Calculated properties

- rubidium hexabromotitanate(IV) (Rb2TiBr6) in #87: B1WC theoretical smallest direct gap 2.634 eV
- Al4PAs3 in Pm: DFT (PBEsol) theoretical smallest direct gap 1.594 eV
- ordered BeZn1.5Cd0.5Se2Te in #1: DFT-LDA theoretical smallest direct gap 1.249 eV
- Mg2N2Zn in #139, P = 8 GPa: HSE06 hybrid DFT theoretical smallest direct gap 1.266 eV
- Cd2S2Se2Ti in #42: DFT (PBEsol) theoretical smallest direct gap 1.591 eV
- Al2S2Te in #109: TASK theoretical smallest direct gap 3.972 eV
- magnesium silicide (Mg2Si) in #225, (111) biaxial strain, ε∥ = +2%, ε⊥ = 0: r²SCAN0 theoretical smallest direct gap 3.236 eV, energy relative to the unstrained cell 7.449 meV/atom, mean in-plane stress, positive in tension 2.854 GPa; vs experimental value: unstrained Mg2Si (Fm-3m): smallest direct gap 2.17 eV
- AuAsO4 in I-4: HLE16 theoretical smallest direct gap 1.884 eV
- BeZn4Se5 in I-4m2: HSE06 hybrid DFT theoretical smallest direct gap 2.779 eV
- YBiO3 in R-3, at 2 GPa: r²SCANh theoretical smallest direct gap 3.745 eV; vs experimental value: YBiO3 (defective fluorite-type cubic, Fm-3m): smallest direct gap 3.6 eV (film, spectroscopic ellipsometry and optical transmission)
- Br4C6O6Ru2 in #12, P = 1 GPa: HSE06+D3(BJ) theoretical smallest direct gap 3.536 eV
- monoclinic indium monoselenide in #12: HSE06+D3(BJ) theoretical smallest direct gap 1.719 eV; vs experimental value: InSe (hexagonal layered): smallest direct gap 1.4 eV